Simulation summary

Q: What does r2SCAN give for orthorhombic HfO8Ti2Zr (space group C222)?
A: The unit cell dimension a is 5.507 Å, the unit-cell edge length b is 10.11 Å, the unit cell dimension c is 5.507 Å, the theoretical density is 5.343 g/cm^3 and the average nearest-neighbor distance ⟨dNN⟩ is 1.985 Å.

In the lab, Li2NiO8W2 (P-1) shows a = 4.904, b = 5.597, c = 5.836 Å (triclinic, 300 K, powder XRD refinement, on the paper's own axes).
Q: What does PBE give for triclinic Li2NiO8W2 (space group P-1)?
A: The unit cell dimension a is 4.955 Å, the unit-cell edge length b is 5.633 Å, the unit cell dimension c is 5.885 Å, the theoretical density is 6.851 g/cm^3, the average nearest-neighbor distance ⟨dNN⟩ is 1.893 Å and the shortest W–neighbor distance in the first coordination shell is 1.792 Å.

Q: What does PBEsol give for trigonal Co2CuGe2Mn (space group P-3m1)?
A: The unit cell dimension a is 4.020 Å, the unit cell dimension c is 5.130 Å, the theoretical density is 8.824 g/cm^3, the average nearest-neighbor distance ⟨dNN⟩ is 2.405 Å, the shortest Co–neighbor distance in the first coordination shell is 2.324 Å and the maximum first-shell bond length around cobalt is 2.679 Å.

Q: What does PBE give for ZnSn3O4 (space group P4mm) (at 3 GPa)?
A: The unit cell dimension a is 5.411 Å, the unit cell dimension c is 4.573 Å, the theoretical density is 6.021 g/cm^3 and the average nearest-neighbor distance ⟨dNN⟩ is 2.098 Å.

Task: estimate the PBEsol result for orthorhombic Au2CNa4Se (space group Amm2).
Answer: unit cell dimension a 5.710 Å, unit-cell edge length b 8.582 Å, unit cell dimension c 6.590 Å, theoretical density 5.933 g/cm^3 and average nearest-neighbor distance ⟨dNN⟩ 2.487 Å

Experiment gives Se2Ta (2H (C27), P63/mmc) at ambient pressure a = 3.436 Å. Experiment gives Se2Ta (2H, P63/mmc) at ambient pressure a density of 8.66 g/cm³.
Q: What does PBE+D3(BJ) give for hexagonal Se2Ta (space group P6_3/mmc) (under 4 GPa pressure)?
A: The unit cell dimension a is 3.377 Å, the unit cell dimension c is 12.20 Å, the theoretical density is 9.345 g/cm^3, the average nearest-neighbor distance ⟨dNN⟩ is 2.577 Å, the shortest Ta–neighbor distance in the first coordination shell is 2.577 Å and the maximum first-shell bond length around tantalum is 2.577 Å.

Q: What does PBE give for rhombohedral O15Pb5Ti2Zr3 (space group R3m) (ε_biax = +2.4% in the (0001) plane)?
A: The unit cell dimension a is 5.952 Å, the unit cell dimension c is 35.79 Å, the theoretical density is 7.467 g/cm^3, the average nearest-neighbor distance ⟨dNN⟩ is 2.081 Å, the shortest O–neighbor distance in the first coordination shell is 1.881 Å and the maximum first-shell bond length around oxygen is 2.445 Å.

Q: What does r2SCAN+D3(BJ) give for triclinic Br4Cd3Cl2 (space group P-1) (ε_biax = -1.2% in the (100) plane)?
A: The unit cell dimension a is 6.650 Å, the unit-cell edge length b is 6.736 Å, the unit cell dimension c is 6.743 Å, the theoretical density is 4.918 g/cm^3, the average nearest-neighbor distance ⟨dNN⟩ is 2.700 Å and the shortest Br–neighbor distance in the first coordination shell is 2.761 Å.

Q: What does r2SCAN give for rhombohedral Hg2SSe (space group R-3m)?
A: The unit cell dimension a is 3.986 Å, the unit cell dimension c is 19.58 Å, the theoretical density is 9.470 g/cm^3 and the average nearest-neighbor distance ⟨dNN⟩ is 2.804 Å.

As measured, unstrained Se (P3121) has a = 4.35, c = 4.95 Å (286 K). As measured, unstrained Se (grey, P3121) has a density of 4810 kg/m³.
Task: estimate the PBE+D3(BJ) result for trigonal Se (space group P3_121) (ε_biax = -2% in the (0001) plane).
Answer: unit cell dimension a 3.976 Å, unit cell dimension c 5.191 Å, theoretical density 5.536 g/cm^3, average nearest-neighbor distance ⟨dNN⟩ 2.453 Å, shortest Se–neighbor distance in the first coordination shell 2.453 Å and maximum first-shell bond length around selenium 2.453 Å

Task: estimate the PBEsol result for orthorhombic GdLaRu4Si4 (space group Cmmm) (ε_biax = +1% in the (010) plane).
Answer: unit cell dimension a 5.964 Å, unit-cell edge length b 9.600 Å, unit cell dimension c 5.962 Å, theoretical density 7.907 g/cm^3, average nearest-neighbor distance ⟨dNN⟩ 2.540 Å and shortest Ru–neighbor distance in the first coordination shell 2.374 Å

Task: estimate the PBE+D3(BJ) result for Hf2VS6 (space group C2/m) (+2.4% biaxial strain in the (010) plane).
Answer: unit cell dimension a 13.21 Å, unit-cell edge length b 3.460 Å, unit cell dimension c 8.457 Å, theoretical density 5.348 g/cm^3, average nearest-neighbor distance ⟨dNN⟩ 2.458 Å and shortest V–neighbor distance in the first coordination shell 2.406 Å

Q: What does PBEsol give for tetragonal AsGa6P5 (space group P-4m2)?
A: The unit cell dimension a is 3.871 Å, the unit cell dimension c is 16.41 Å, the theoretical density is 4.378 g/cm^3, the average nearest-neighbor distance ⟨dNN⟩ is 2.365 Å, the shortest As–neighbor distance in the first coordination shell is 2.420 Å and the maximum first-shell bond length around arsenic is 2.420 Å.

Task: estimate the PBE result for orthorhombic GeO4Sn (space group Cmmm).
Answer: unit cell dimension a 6.527 Å, unit-cell edge length b 6.645 Å, unit cell dimension c 3.087 Å, theoretical density 6.334 g/cm^3, average nearest-neighbor distance ⟨dNN⟩ 1.952 Å and shortest Ge–neighbor distance in the first coordination shell 1.909 Å

Task: estimate the PBEsol result for a 2D slab of Hf2S6Ti.
Answer: unit cell dimension a 3.531 Å, unit-cell edge length b 18.31 Å, average nearest-neighbor distance ⟨dNN⟩ 2.467 Å, thickness between the outermost atoms 2.953 Å, shortest Ti–neighbor distance in the first coordination shell 2.421 Å and maximum first-shell bond length around titanium 2.441 Å

Q: What does r2SCAN give for orthorhombic CoNiPdSi6 (space group Imm2) (+1.6% uniaxial deformation along [010])?
A: The unit cell dimension a is 3.804 Å, the unit-cell edge length b is 5.674 Å, the unit cell dimension c is 11.41 Å, the theoretical density is 5.293 g/cm^3, the average nearest-neighbor distance ⟨dNN⟩ is 2.329 Å and the shortest Ni–neighbor distance in the first coordination shell is 2.332 Å.

Q: What does PBEsol give for monoclinic Ag4BrCl4Cs2I (space group Pm)?
A: The unit cell dimension a is 7.740 Å, the unit-cell edge length b is 5.754 Å, the unit cell dimension c is 8.818 Å, the theoretical density is 4.662 g/cm^3, the average nearest-neighbor distance ⟨dNN⟩ is 2.742 Å and the β angle of the conventional unit cell is 108.4 °.

Q: What does LDA give for AlB3N3P (space group Cm)?
A: The unit cell dimension a is 19.81 Å, the unit-cell edge length b is 2.670 Å, the unit cell dimension c is 5.177 Å, the theoretical density is 3.293 g/cm^3, the average nearest-neighbor distance ⟨dNN⟩ is 1.623 Å and the β angle of the conventional unit cell is 102.7 °.

Q: What does PBEsol give for monoclinic AsGa2P (space group Cm) (-0.8% uniaxial deformation along [001])?
A: The unit cell dimension a is 14.59 Å, the unit-cell edge length b is 3.917 Å, the unit cell dimension c is 9.265 Å, the theoretical density is 4.796 g/cm^3, the average nearest-neighbor distance ⟨dNN⟩ is 2.374 Å and the shortest Ga–neighbor distance in the first coordination shell is 2.343 Å.

Task: estimate the PBE result for tetragonal HoNi4P2 (space group P4_2/mnm).
Answer: unit cell dimension a 7.066 Å and unit cell dimension c 3.600 Å

Task: estimate the PBE+U result for monoclinic Co3Mn2O8Ru (space group C2/m).
Answer: unit cell dimension a 10.32 Å, unit-cell edge length b 6.097 Å, unit cell dimension c 6.075 Å and β angle of the conventional unit cell 125.2 °

Task: estimate the PBE result for orthorhombic Co7Ru (space group Amm2) (-1% uniaxial deformation along [010]).
Answer: unit cell dimension a 2.536 Å, unit-cell edge length b 8.056 Å, unit cell dimension c 8.758 Å, theoretical density 9.533 g/cm^3, average nearest-neighbor distance ⟨dNN⟩ 2.450 Å and shortest Ru–neighbor distance in the first coordination shell 2.521 Å

In experiments on O4SiZr (zircon, I41/amd) at ambient pressure, the density is 4.69 g/cm³ (298 K).
Q: What does PBEsol give for orthorhombic O4SiZr (space group Cmmm) (under 3 GPa pressure)?
A: The unit cell dimension a is 6.349 Å, the unit-cell edge length b is 6.519 Å, the unit cell dimension c is 2.949 Å, the theoretical density is 4.988 g/cm^3 and the average nearest-neighbor distance ⟨dNN⟩ is 1.849 Å.

Task: estimate the PBE result for orthorhombic Ge3Mn2Rh3V (space group Ima2).
Answer: unit cell dimension a 7.190 Å, unit-cell edge length b 11.20 Å and unit cell dimension c 6.593 Å

Q: What does r2SCAN give for orthorhombic Si2TiZr (space group Pmc2_1) (+2% uniaxial deformation along [001])?
A: The unit cell dimension a is 3.691 Å, the unit-cell edge length b is 5.151 Å, the unit cell dimension c is 6.931 Å, the theoretical density is 4.921 g/cm^3, the average nearest-neighbor distance ⟨dNN⟩ is 2.540 Å and the shortest Ti–neighbor distance in the first coordination shell is 2.673 Å.

When unstrained Al4C3 (D71, R-3m) is measured, the density is 2.95 g/cm³. When unstrained Al4C3 (R-3m) is measured, a = 3.33, c = 24.89 Å (X-ray diffraction).
Q: What does PBEsol give for rhombohedral Al4C3 (+3% uniaxial deformation along [0001])?
A: The unit cell dimension a is 3.327 Å, the unit cell dimension c is 25.74 Å, the theoretical density is 2.906 g/cm^3, the average nearest-neighbor distance ⟨dNN⟩ is 1.987 Å, the shortest C–neighbor distance in the first coordination shell is 1.954 Å and the maximum first-shell bond length around carbon is 2.251 Å.

In experiments on unstrained Mo3Sb7 (Ir3Ge7 type, Im-3m), a = 9.591 Å.
Q: What does r2SCAN give for Mo3Sb7 (space group Im-3m) (+1% uniaxial strain along [111])?
A: The unit cell dimension a is 9.636 Å, the theoretical density is 8.464 g/cm^3, the average nearest-neighbor distance ⟨dNN⟩ is 2.809 Å, the shortest Sb–neighbor distance in the first coordination shell is 2.795 Å, the maximum first-shell bond length around antimony is 3.107 Å and the mean ε_trans is -0.248 %.

Q: What does r2SCAN give for monoclinic S2SeSn4Te (space group C2/m) (ε_biax = +1% in the (100) plane)?
A: The unit cell dimension a is 13.95 Å, the unit-cell edge length b is 4.292 Å, the unit cell dimension c is 7.395 Å, the theoretical density is 5.675 g/cm^3, the average nearest-neighbor distance ⟨dNN⟩ is 2.943 Å and the shortest Te–neighbor distance in the first coordination shell is 3.104 Å.

Task: estimate the PBEsol result for monoclinic Cr2O2Se2Zn (space group Cm) (FM).
Answer: unit cell dimension a 11.92 Å, unit-cell edge length b 6.450 Å, unit cell dimension c 6.642 Å, theoretical density 5.501 g/cm^3, average nearest-neighbor distance ⟨dNN⟩ 2.072 Å and β angle of the conventional unit cell 121.9 °

Task: estimate the PBEsol result for cubic AgCdMg2 (space group Fm-3m) (-2% uniaxial deformation along [111]).
Answer: unit cell dimension a 6.677 Å, theoretical density 6.003 g/cm^3, average nearest-neighbor distance ⟨dNN⟩ 2.842 Å, shortest Cd–neighbor distance in the first coordination shell 2.851 Å, maximum first-shell bond length around cadmium 2.904 Å and mean ε_trans 0.358 %

Task: estimate the PBE result for orthorhombic Nb2Si4TiZr (space group Pmm2).
Answer: unit cell dimension a 3.657 Å, unit-cell edge length b 7.624 Å, unit cell dimension c 4.640 Å, theoretical density 5.612 g/cm^3, average nearest-neighbor distance ⟨dNN⟩ 2.634 Å and shortest Si–neighbor distance in the first coordination shell 2.611 Å

Q: What does PBE give for TiTaMo6 (space group P4/mmm) (at 3 GPa)?
A: The unit cell dimension a is 4.474 Å, the unit cell dimension c is 6.329 Å, the theoretical density is 10.54 g/cm^3, the average nearest-neighbor distance ⟨dNN⟩ is 2.737 Å, the shortest Ta–neighbor distance in the first coordination shell is 2.747 Å and the maximum first-shell bond length around tantalum is 2.747 Å.